Computed values

r²SCAN+rVV10 run on rhombohedral lanthanum zirconium arsenide LaZrAs2 (space group R-3m) finished: computed E_g = 0.0 eV
hybrid DFT (HSE06) run on trigonal SrPtTeO6 (space group P312), (0001) plane strained biaxially by -3% finished: computed E_g = 4.4 eV
hybrid DFT (HSE06) run on rhombohedral ordered MgIn1.5Al0.5O4 (space group R-3m) finished: computed E_g = 3.8 eV
r²SCAN+SOC run on Ga7P5As2 (space group R3m), on the lattice of Al7P5As2 finished: computed E_g = 1.4 eV
r²SCANh run on rhombohedral magnesium lead tin sulfide Mg2Pb2SnS5 (space group R3m), at p = 4 GPa finished: computed E_g = 0.6 eV
hybrid DFT (HSE06) run on Co2Si (space group P63/mmc) finished: computed E_g = 0.0 eV [experiment: Co2Si (Pnma): band gap = 0 eV (metallic, no gap)]
rVV10 run on 2H-vanadium(IV) telluride (space group P63/mmc), with the lattice vectors of MoTe2 finished: computed E_g = 0.0 eV
evGW@r²SCAN run on rhombohedral calcium tin selenide CaSnSe2 (space group R-3m), with the lattice vectors of SrSnSe2 finished: computed E_g = 1.7 eV
hybrid DFT (HSE06) run on rhombohedral Cu3NbS3Se (space group R3m) finished: computed E_g = 2.5 eV
DD-r²SCANH run on orthorhombic Al3P2As (space group Imm2), at p = 1 GPa finished: computed E_g = 2.3 eV
HISS run on tetragonal La2Rh4NiPtB2 (space group I4/mmm) finished: computed E_g = 0.0 eV
HISS run on InGa4N5 (space group R3m) finished: computed E_g = 2.6 eV [experiment: InGa4N5 (alloy, P63mc): band gap = 2.66 eV (film, 45 nm, band-edge photoluminescence peak)]
HISS run on orthorhombic titanium hafnium niobium carbide TiHf2NbC4 (space group Pmm2), with the lattice vectors of TiTa2NbC4 finished: computed E_g = 0.0 eV
HSE06+D3(BJ) run on Sb2Se2S (space group C2/m) (remark: doubtful: the gap is so narrow that the bands may be crossed or inverted) finished: computed E_g = 0.1 eV [experiment: Sb2Se2S (alloy, Pnma): band gap = 1.25 eV (nanostructure, optical absorption)]
SCAN run on tetragonal lutetium tantalum germanide LuTa2Ge2 (space group I4/mmm) finished: computed E_g = 0.0 eV
hybrid DFT (HSE06) run on monoclinic strontium phosphide SrP4 (space group P21/c) finished: computed E_g = 0.9 eV